Simulation summary

Formula	Space group	System	Functional	Remark	Result	experiment
monoclinic BeZnPb$_{2}$As$_{4}$	C2	-	PET-MAD-S 1.6 (machine-learned potential)	-	volume 25.0 Å^3/atom	-
rhombohedral CsBrI$_{6}$	R$\bar{3}$m	-	DD-RSH-CAM	-	energy at which optical absorption first reaches 10 per micrometre 2.678 eV; reflectivity at 589 nm 21.31 %; n at 589 nm 2.715; n at 193 nm 1.892; 193 nm extinction coefficient 0.043	-
monoclinic Sn$_{3}$Pb$_{3}$Se$_{2}$Te$_{4}$	Cm	-	r2SCAN+rVV10	doubtful	electron band mass 0.13 m_e	-
D019 Fe$_{3}$Sn	-	-	r2SCAN meta-GGA	-	DOS within ~0.2 eV of E$_{F}$ 0.540 states/eV per atom; near-E$_{F}$ spin polarization -32.24 %; largest atomic spin magnetic moment 2.747 μB	ordered moment = 2.27 μB (D0_19, for Fe, 77 K)
cubic LiZrIrSi	F$\bar{4}$3m	-	HSE06 hybrid DFT	-	calculated energy gap 2.18 eV	-
tetragonal Ca$_{2}$Cu$_{3}$AlSn$_{4}$	P$\bar{4}$m2	-	DFT (PBEsol)	-	DOS within ~0.2 eV of E$_{F}$ 0.251 states/eV per atom	-
C26H26Br2N2O3	P-1	-	r2SCAN+D3(BJ)	doubtful	electron band mass 4.98 m_e	-
orthorhombic MnCo$_{2}$Ni$_{5}$	Cmmm	-	DFT-LDA	-	net magnetization 1.08 μB/atom	-
monoclinic ordered WTe$_{0.75}$Se$_{1.25}$	Cm	-	r2SCAN+D3(BJ)	-	mean distance between the tellurium site and the 3 closest atoms 2.714 Å	-
Ag2HgSiSeTe3	Cm	-	DFT (PBEsol)	-	K$_{0}$ 42 GPa	-
tetragonal calcium zirconate	I4/mcm	-	MACE-MPA-0 (machine-learned potential)	-	volume 13.7 Å^3/atom	CaZrO3 (Pm-3m): volume = 12.99 Å³/atom (diffraction)
tetragonal Cu$_{6}$AlGe	P4/mmm	-	r2SCAN meta-GGA	-	volume 12.2 Å^3/atom	-
monoclinic Bi$_{2}$ScS$_{4}$Cl	C2/m	P = 1.5 GPa	DFT (PBEsol)	-	directionally averaged hole effective mass (harmonic mean) 0.614 m_e	-
GeSn11	P31m	-	GFN1-xTB (tight binding)	-	lowest optical phonon frequency at Γ (imaginary shown as negative) 10.69 cm-1	-
rhombohedral CdAl$_{4}$Sb$_{4}$Se	R3m	ε_[11$\bar{2}$0] = +2.4%, uniaxial	TASK	-	electron band mass 0.21 m_e	-
rhombohedral Ti$_{2}$Zr$_{2}$CN$_{3}$	R$\bar{3}$m	-	PET-MAD-S 1.6 (machine-learned potential)	without LO-TO splitting	highest-frequency Γ mode without LO–TO splitting 620 cm-1	-